First-principles data

ZnIn3AsSe4 in P1, Ge substituting for In (site 2 of 3), 1 in 12
functional: HSE
calculated largest energy gap near the Fermi level: 1.028 eV
calculated energy gap between occupied and unoccupied states: 0.077 eV
net spin magnetic moment per cell: 0.999 Bohr magnetons
maximum local spin moment: 0.150 Bohr magnetons

ilmenite NbLiO$_3$
functional: r²SCAN
calculated largest energy gap near the Fermi level: 4.433 eV
calculated energy gap between occupied and unoccupied states: 4.433 eV
expt.: NbLiO3 (R3c): optical gap 3.83 eV (optical absorption)

SnSi4 in I-4m2, Ge substituting for Si (site 5 of 5), 1 in 40
functional: HISS+SOC
calculated largest energy gap near the Fermi level: 0.740 eV
calculated energy gap between occupied and unoccupied states: 0.740 eV

GaZn$_2$LiO$_4$ in I$\bar{4}$2m, no. 121, neutral vacant Li site (Vac$_{\mathrm{Li}}$), 32-atom host supercell
functional: r²SCAN
calculated largest energy gap near the Fermi level: 2.246 eV
calculated energy gap between occupied and unoccupied states: 0.000 eV

Gd$_2$O$_3$ in Ia$\bar{3}$, no. 206
functional: DD-PBE0
calculated largest energy gap near the Fermi level: 5.535 eV
calculated energy gap between occupied and unoccupied states: 5.535 eV
maximum local spin moment: 6.838 Bohr magnetons
expt.: band gap 5.3 eV (approximate)

Ba$_4$N$_2$HBr in R$\bar{3}$m, no. 166, neutral vacant Ba site (Vac$_{\mathrm{Ba}}$) (3-fold site), 32-atom host supercell
functional: r²SCAN
calculated largest energy gap near the Fermi level: 1.037 eV
calculated energy gap between occupied and unoccupied states: 0.218 eV

Y$_2$C$_3$N$_6$ in P$\bar{1}$, no. 2, Ir atom occupying an Y lattice site (Ir$_{\mathrm{Y}}$), 1-in-6 replacement
functional: DD-PBE0
calculated largest energy gap near the Fermi level: 3.026 eV
calculated energy gap between occupied and unoccupied states: 3.026 eV

Zn8S5Se3 in R3m
functional: MN15
calculated largest energy gap near the Fermi level: 3.959 eV
calculated energy gap between occupied and unoccupied states: 3.959 eV

6H-ZnS, Se atom occupying a Zn lattice site (Se$_{\mathrm{Zn}}$) (site 2 of 3), 1-in-18 replacement
functional: r²SCAN
calculated largest energy gap near the Fermi level: 1.499 eV
calculated energy gap between occupied and unoccupied states: 1.499 eV
expt.: undoped ZnS (6H, P63mc): band gap 3.84 eV

Cd4SSe3 in Amm2, neutral Cd vacancy (next to 2 S and 2 Se), 32-atom cell
functional: r²SCAN
calculated largest energy gap near the Fermi level: 1.317 eV
calculated energy gap between occupied and unoccupied states: 0.000 eV

V$_2$Mg$_3$O$_8$ in Cmce, no. 64
functional: SCAN
calculated largest energy gap near the Fermi level: 3.799 eV
calculated energy gap between occupied and unoccupied states: 3.799 eV
expt.: optical gap 3.85 eV (fundamental absorption boundary, optical absorption)

Cs$_2$Sb$_2$Al$_2$O$_7$ in P$\bar{3}$m1, no. 164, Rb atom occupying a Cs lattice site (Rb$_{\mathrm{Cs}}$), 1-in-6 replacement
functional: HSE
calculated largest energy gap near the Fermi level: 4.717 eV
calculated energy gap between occupied and unoccupied states: 4.717 eV

24R-SiC
functional: rMGGAC
calculated largest energy gap near the Fermi level: 2.371 eV
calculated energy gap between occupied and unoccupied states: 2.371 eV
expt.: band gap 2.73 eV (24R, indirect, exciton energy gap, free-exciton binding energy not added, low temperature, optical absorption and luminescence)

Zn$_7$CdS$_6$Se$_2$ in P3m1, no. 156, neutral S on the Se site (S$_{\mathrm{Se}}$) (site 2 of 2), 48-atom host supercell
functional: optB86b-vdW+U
calculated largest energy gap near the Fermi level: 1.637 eV
calculated energy gap between occupied and unoccupied states: 1.637 eV

half-Heusler TiPtGe in F-43m, Cr substituting for Ti, 12.5% Cr
functional: DFT-LDA
calculated largest energy gap near the Fermi level: 0.205 eV
calculated energy gap between occupied and unoccupied states: 0.205 eV

CoI3 in C2/m, Br substituting for I (site 1 of 2), 1 in 24
functional: DD-r2SCANH
calculated largest energy gap near the Fermi level: 1.619 eV
calculated energy gap between occupied and unoccupied states: 1.619 eV

RhRb$_3$H$_6$ in Fm$\bar{3}$m, no. 225, Sr atom occupying a Rb lattice site (Sr$_{\mathrm{Rb}}$) (6-fold site), 1-in-12 replacement
functional: HSE
calculated largest energy gap near the Fermi level: 3.389 eV
calculated energy gap between occupied and unoccupied states: 0.000 eV

Bi3NbO7 in C2221, neutral Bi-on-Nb antisite, 44-atom cell
functional: r2SCAN+D3(BJ)
calculated largest energy gap near the Fermi level: 1.482 eV
calculated energy gap between occupied and unoccupied states: 1.482 eV

InGaWO6 in P-421m, Hg substituting for Ga, 1 in 4
functional: HSE
calculated largest energy gap near the Fermi level: 2.196 eV
calculated energy gap between occupied and unoccupied states: 0.000 eV

Ba2SrCaS4 in P2/m, Se substituting for S (next to 3 Ba, 2 Ca and 1 Sr), 12.5% Se
functional: DFT-LDA
calculated largest energy gap near the Fermi level: 2.053 eV
calculated energy gap between occupied and unoccupied states: 2.053 eV

PbK$_2$SeTe in P$\bar{1}$, no. 2, Ge atom occupying a Pb lattice site (Ge$_{\mathrm{Pb}}$), 1-in-6 replacement
functional: r2SCAN+rVV10
calculated largest energy gap near the Fermi level: 1.310 eV
calculated energy gap between occupied and unoccupied states: 1.310 eV

CuC$_4$NH$_3$I in P$\bar{1}$, no. 2, Au atom occupying a Cu lattice site (Au$_{\mathrm{Cu}}$), 1-in-4 replacement
functional: DD-r2SCANH
calculated largest energy gap near the Fermi level: 2.430 eV
calculated energy gap between occupied and unoccupied states: 2.430 eV
expt.: undoped CuC4NH3I (P-1): band gap 2.28 eV (powder, diffuse reflectance)

H$_2$CuSe$_2$O$_6$ in P2$_1$/c, no. 14, Cr atom occupying a Cu lattice site (Cr$_{\mathrm{Cu}}$), 1-in-4 replacement
functional: r²SCAN
remark: not the ground state
calculated largest energy gap near the Fermi level: 1.024 eV
calculated energy gap between occupied and unoccupied states: 0.000 eV

NbBiO$_4$ in P$\bar{1}$, no. 2
functional: HSE
calculated largest energy gap near the Fermi level: 3.959 eV
calculated energy gap between occupied and unoccupied states: 3.959 eV
expt.: optical gap 3.36 eV (at an unstated temperature, by diffuse reflectance, on a polycrystal)